Simulation summary

Q: What does DFT (r2SCAN) give for CdK4P2 (No. 166) (uniaxial [11-20] strain of +0.8%) (remark: doubtful)?
A: The static dielectric constant ε_0 is 7.9.

Q: What does DFT (PBEsol) give for TaCu3As2I2 (No. 35) (under 1.5 GPa pressure) (remark: without LO-TO splitting)?
A: The highest optical phonon frequency at Γ is 275 cm^-1.

Measurements on Cs2PdF6 (Fm-3m) find a volume of 20.25 Å³/atom (diffraction).
Q: What does DFT (PBEsol) give for Cs2PdF6 (Fm-3m)?
A: The volume is 19.8 A^3/atom.

Task: estimate the DFT (r2SCAN) result for ordered Mg0.2Zn0.8O (No. 44) (uniaxial [010] strain of +2.4%, laterally clamped).
Answer: electron effective mass m* 0.23 m₀

Task: estimate the MS2 result for SnGeSi4O12 (C2) (-2.4% biaxial strain in the (001) plane, other dimensions held).
Answer: calculated band gap E_g 4.06 eV

Task: estimate the DFT (LDA) result for SnGeTe2 (Pmn21).
Answer: formation energy -0.16 eV per atom

Measurements on CdSe (P63mc) find a C44 of 13.2 GPa, a Poisson's ratio of 0.37, a longitudinal speed of sound of 3.57 km/s (single crystal, low temperature, resonant Brillouin scattering), a transverse speed of sound of 1.54 km/s (single crystal, 300 K, piezoelectrically active shear mode) and a Debye temperature of 181.7 K (at 0 K).
Q: What does Stillinger-Weber (force field) give for wurtzite CdSe (P63mc)?
A: The stiffness matrix element C44 is 28.94 GPa, the ν_H is 0.256, the polycrystalline P-wave velocity is 4.074 km s⁻¹, the polycrystalline transverse sound velocity is 2.335 km s⁻¹ and the elastic-constant Debye temperature T_D is 255.3 K.

Q: What does PET-OMat-S (machine-learned potential) give for Co2NiIn3 (P-3m1)?
A: The formation energy is 0.07 eV per atom.

Task: estimate the GFN1-xTB (tight binding) result for SnSi5 (Imm2) (-2% biaxial strain in the (001) plane).
Answer: softest optical mode frequency at q = 0 (negative if unstable) 69.48 cm^-1

Q: What does DFT (PBEsol) give for Al2InScN4 (No. 123)?
A: The incompressibility is 220 GPa.

Task: estimate the DFT (PBE) result for ordered Sn0.375Ge0.625 (No. 156).
Answer: softest optical mode frequency at q = 0 (negative if unstable) 30.74 cm^-1

Q: What does LAK give for Al3Ga3In2N8 (No. 6) (Pm ordered phase, 43% dissimilar pairs) (remark: doubtful: it includes the strain energy of another functional's geometry)?
A: The E − E(Pm order, 60% unlike pairs) is 4.834 meV per atom.

Task: estimate the DFT (PBEsol) result for TaVO4 (P21/c).
Answer: volume 10.9 A^3/atom

Task: estimate the DFT (PBEsol) result for SnCo2Ag (No. 25).
Answer: density of states within about 0.2 eV of the Fermi energy 1.322 states/eV per atom, DOS spin polarization near E_F -64.48 % and largest local spin magnetic moment μ_spin 1.328 Bohr magnetons

Task: estimate the PET-OMat-S+D3(BJ) (machine-learned potential) result for SnHf4GeSi2O16 (No. 115) (+0.75% equibiaxial strain in (001)).
Answer: volume 11.7 A^3/atom

Task: estimate the PBE+D3(BJ) result for ordered Hf0.5Ti0.5I4 (No. 3) (uniaxial [100] strain of -0.5%).
Answer: volume 37.9 A^3/atom